DFT (LDA) predicts that CdAsP (I212121) has an ω_max(Γ) of the simulation cell of 369.8 cm-1 and an alloy formation enthalpy from the I4122 parent compounds CdAs₂ and CdP₂ of 21.20 meV atom⁻¹.
DFT (LDA) predicts that a Ge_Si center in 3R-CaSi₂ (R3̄m, rhombohedral) (-1.2% (0001) epitaxial strain, dopant fraction 1/32) (remark: doubtful) has a near-Fermi-level density of states (DOS, window half-width ≈ 0.4 eV) of 0.216 states/eV per atom.
DFT-PBE gives a Ga_Ge center in rhombohedral ordered Si₀.₈₇₅Ge₀.₁₂₅ (R3, rhombohedral) (1 in every 4 substituted) a near-Fermi-level density of states (DOS, window half-width ≈ 0.4 eV) of 0.132 states/eV per atom.
DFT (r2SCAN) predicts that a slab model of the (110) surface of MnZnS₂ (~7 Å slab cut parallel to {100} of the cubic parent structure, with Mg occupying the outermost Mn sites) has a calculated band-gap energy of 0.0 eV.
DFT-PBEsol gives a neutral Va_O center in spinel CoV₂O₄ (supercell size: 28 atoms) (remark: doubtful: the result may have an error that comes from the set-up or the analysis) a net μ_spin per cell of 6.382 μ_B.
RPBE predicts that a (101̄0) slab of wurtzite GaN (P6₃mc, hexagonal) (11.0 Å thick layer) has a conduction band minimum below the vacuum level of 3.8 eV. In experiments on it, the electron affinity is 4.06 eV ((10-10) face, scanning tunnelling spectroscopy in vacuum).
DFT-PBEsol predicts that a neutral Vac_Nb center (next to 2 C and 4 N) in monoclinic TiNb₄CN₄ (C2/m, monoclinic) (supercell size: 30 atoms) has an average nearest-neighbor outward relaxation at the defect site of 0.005 angstrom and a maximum host-atom displacement Δr_max of 0.147 angstrom.
SevenNet-0 (machine-learned potential) predicts that a neutral Vac_Sn center (site 1 of 3) in orthorhombic Ag₁₂Sn₃Sb (Pmm2, orthorhombic) (32-atom supercell, elemental reference states) has an E_form of 1.0 eV.
rev-vdW-DF2 gives hexagonal NbSi₂ a near-Fermi-level density of states (DOS, window half-width ≈ 0.4 eV) of 0.319 states/eV per atom.
DFT-PBEsol predicts that VF3 (R-3c) has a largest on-site spin moment of 1.867 μ_B.
PBE0@PBE gives an atomically thin sheet of monoclinic ordered Bi₂S₁.₅Se₁.₅ (Pm, monoclinic) (2-layer slab) a calculated band-gap energy of 2.2 eV.
DFT-PBE predicts that a neutral In_Ag center in CuAl2-type AgIn₂ (supercell size: 24 atoms) has a near-Fermi-level density of states (DOS, window half-width ≈ 0.4 eV) of 0.411 states/eV per atom.
rev-vdW-DF2 gives a Fe_Mo center in 3R-MoTe₂ (R3m, rhombohedral) (14.3% Fe-doped) a net μ_spin per cell of 2 μ_B and a largest on-site spin moment of 1.730 μ_B.
SevenNet-l3i5 (machine-learned potential) gives PbAlGaO4 (Cc) an incompressibility of 60 GPa.
DFT (r2SCAN) gives a neutral Vac_B center in orthorhombic OsB₂ (supercell size: 24 atoms) an average nearest-neighbor outward relaxation at the defect site of -0.071 angstrom and a maximum host-atom displacement Δr_max of 0.090 angstrom.
DFT-PBEsol gives a (110) slab of antifluorite Mg₂Sn (9.5 Å thick layer) a conduction band minimum below the vacuum level of 3.5 eV.
AM05 gives a (112̄0) slab of trigonal CdAs₂O₆ (P3̄1m, trigonal) (4.9 Å thick layer) a conduction band minimum below the vacuum level of 5.2 eV.
DFT-PBE predicts that tetragonal ordered Mg₀.₅Zn₀.₅F₂ (P4̄2₁m, tetragonal) has an E_form of -2.9 eV/atom.
DFT-PBE gives a C_As center in a sheet of BAs (1 in every 16 substituted) a calculated largest eigenvalue gap in the neighborhood of the Fermi level of 0.849 eV and a calculated E_gap (HOMO-LUMO) of 0.000 eV.
MACE-MPA-0+D3(BJ) (machine-learned potential) gives tetragonal K₅Ca₂P₃ (I4/mmm, tetragonal) an elastic constant C44 of 16.21 GPa, a VRH Poisson's ratio of 0.235, a longitudinal wave speed c_L in a polycrystal of 4.893 km s⁻¹, a shear sound speed (polycrystalline) of 2.879 km s⁻¹ and a Debye temperature Θ_D from the average sound velocity of 308.8 K.
SevenNet-0 (machine-learned potential) predicts that orthorhombic Bi₂Se₃ (Pnma, orthorhombic) has a volume per atom of 30 Å^3/atom. Experimentally, it has a volume of 28.11 Å³/atom (diffraction).
DFT-PBEsol predicts that orthorhombic RbAgB₂F₈ (Amm2, orthorhombic) (remark: doubtful) has a reciprocal of the direction-averaged inverse hole effective mass of 5.052 m₀.
DFT (r2SCAN) gives a neutral P_Fe center in filled skutterudite LaFe₄P₁₂ (34-atom supercell, elemental reference states) (remark: doubtful: it includes the strain energy of another functional's geometry) an E_form of 2.1 eV.
PET-OMat-S (machine-learned potential) predicts that triclinic Cd₆ZnHgSe₈ (P1, triclinic) has an E_form of -0.6 eV/atom.
DFT-PBE predicts that monoclinic Cs₄Sb₃AsP₂ (Cm, monoclinic) has a calculated band-gap energy of 0.5 eV.
DFT-PBE gives a (001) slab of rocksalt PbTe (Fm3̄m, cubic) (9.6 Å thick layer) an ionization potential of 4.5 eV. In the lab, PbTe (Fm-3m) shows an ionisation energy of 5 eV (sum of gap and electron affinity).
DFT (r2SCAN) gives an atomically thin sheet of Hf₃SnS₆Se₂ a conduction band minimum below the vacuum level of 6.0 eV.
DFT-PBE gives Nb2C (Pnma) a near-Fermi-level density of states (DOS, window half-width ≈ 0.4 eV) of 0.458 states/eV per atom.
optB88-vdW predicts that tetragonal Y₂O₃ (P4̄2₁c, tetragonal) has a calculated smallest valence-to-conduction band gap at the same k-point of 3.508 eV. Measurements on Y2O3 (Ia-3) find a band gap of 5.6 eV (approximate).
DFT-PBEsol gives trigonal AlPb₁₁S₄Se₄Te₄ (P3m1, trigonal) (remark: doubtful) a largest on-site spin moment of 0.011 μ_B.
EAM (force field) predicts that a (010) slab of orthorhombic TiMoCo (Ima2, orthorhombic) (11.7 Å thick layer) has a surface energy per unit area of 2.1 J/m2.
DFT (LDA) gives the (11-20) surface of SnSiC2 (R3m) (8.3 Å film) (remark: doubtful: it includes the strain energy of another functional's geometry) a surface energy per unit area of 2.2 J/m2.